Simulation summary

HSE06 predicts that InGaAlSb₃ (space group Cm) (+1.5% axial strain in the [001] direction) has a calculated lowest direct band-gap energy E_dir of 0.956 eV, a strain energy Es of 1.226 meV per atom and a uniaxial stress σ (positive in tension) of 0.862 GPa. HLE17 gives In2Al6Sb5As3 (space group P3m1) (remark: doubtful: the gap is so narrow that the bands may be crossed or inverted) a calculated lowest direct band-gap energy E_dir of 0.101 eV. HSE12 gives PbBF₅ (space group Pmn2₁) a calculated lowest direct band-gap energy E_dir of 7.617 eV and a median photon energy of the optical transitions of 11.75 eV. HSE06+D3 gives Sb2Se2Te (space group R3m) (+3.6% shear strain between [11-20] and [0001]) a calculated lowest direct band-gap energy E_dir of 0.651 eV, a strain energy Es of 1.593 meV per atom and a τ of 0.544 GPa. HSE06+D3 predicts that Ga₇AlS₈ (space group P3m1) has a calculated lowest direct band-gap energy E_dir of 2.868 eV and a directional harmonic mean hole mass ⟨1/mh*⟩⁻¹ of 0.688 m₀. HSE06 gives Pb3ZnS3Se (space group R3m) a calculated lowest direct band-gap energy E_dir of 0.819 eV. SCAN+rVV10 predicts that CaF2 (space group Fm-3m) (+3% biaxial strain in the (110) plane) has a calculated lowest direct band-gap energy E_dir of 7.844 eV. Experimentally, unstrained CaF2 (Fm-3m) has a smallest direct gap of 12.1 eV (far-UV reflectance). HSE06+D3 gives C₄H₁₆Cl₆N₂Pt (space group Immm) (pressure: 2 GPa) a calculated lowest direct band-gap energy E_dir of 3.629 eV. HSE06 gives BaLaAlO₄ (space group I4mm) a calculated lowest direct band-gap energy E_dir of 4.336 eV. DD-RSH-CAM predicts that rhombohedral Al₄C₃ (space group R3̄m) (strained +2.25% in shear between [0001] and [112̄0]) has a calculated lowest direct band-gap energy E_dir of 3.018 eV. GW (G0W0 from r²SCAN) gives Ga7AlTeSe7 (space group P3m1) a calculated lowest direct band-gap energy E_dir of 1.892 eV. HSE06 gives bixbyite In2O3 (space group Ia-3) (+1.5% biaxial strain in the (111) plane) a calculated lowest direct band-gap energy E_dir of 2.461 eV. In experiments on unstrained In2O3 (Ia-3), the band gap is 2.95 eV (ceramic, diffuse reflectance).